EAM (force field) predicts that Ti3Pb (P63/mmc) (+2.4% biaxial strain in the (0001) plane) has a cell volume per atom of 23 Å³/atom.

DFT (PBEsol) predicts that TiO2 (Fd-3m) has a cell volume per atom of 24 Å³/atom. In the lab, TiO2 (P42/mnm) shows a volume of 10.41 Å³/atom (diffraction).

DFT (PBEsol) gives ordered Sn₀.₂₅Si₀.₅Ge₀.₂₅O₂ (C2) a cell volume per atom of 15 Å³/atom.

PET-OMAD-S (machine-learned potential) gives purple plague (Al₂Au) a cell volume per atom of 18 Å³/atom. In the lab, Al2Au (Fm-3m) shows a volume of 18.00 Å³/atom (diffraction).

SevenNet-0 (machine-learned potential) predicts that ordered Rb₁.₅K₁.₅AuO (P4̄m2) has a cell volume per atom of 33 Å³/atom.

PET-OMAD-S (machine-learned potential) gives InYSc₂N₄ (Pmm2) a cell volume per atom of 14 Å³/atom.

DFT (PBEsol) predicts that K₂NiO₂ (I4/mmm) (under biaxial strain of -2.4% in the (001) plane) has a cell volume per atom of 19 Å³/atom. Experiment gives unstrained K2NiO2 (I4/mmm) a volume of 20.06 Å³/atom (diffraction).

DFT (PBEsol) gives Mg3SeTe2 (I-4m2) (remark: doubtful) a cell volume per atom of 31 Å³/atom.

DFT (PBEsol) predicts that Ta (Im3̄m) (at p = 4 GPa) has a cell volume per atom of 17 Å³/atom. In the lab, Ta (Im-3m) at ambient pressure shows a volume of 18.06 Å³/atom (diffraction).

DFT (PBE) gives ZrMo3Fe3Si6 (Cmm2) (remark: not the ground state) a cell volume per atom of 14 Å³/atom.

MACE-MPA-0+D3(BJ) (machine-learned potential) predicts that WSTe (P1) has a cell volume per atom of 22 Å³/atom.

DFT (PBEsol) gives KBSi₂O₆ (P2₁2₁2₁) a cell volume per atom of 12 Å³/atom. Measurements on it find a volume of 12.23 Å³/atom (diffraction).

MACE-MPA-0 (machine-learned potential) gives Fe2Pt3Ni3 (Cmmm) (-1.5% uniaxial strain along [010]) a cell volume per atom of 13 Å³/atom.

DFT (PBEsol) predicts that SnSi₅C₆ (P3m1) (-2% [11̄00] uniaxial strain) has a cell volume per atom of 11 Å³/atom.

r2SCAN meta-GGA predicts that Cs2PbMgBr6 (P4/mmm) has a cell volume per atom of 37 Å³/atom.

GFN1-xTB (tight binding) gives Co3Ni2Si10 (I4/mmm) a cell volume per atom of 14 Å³/atom.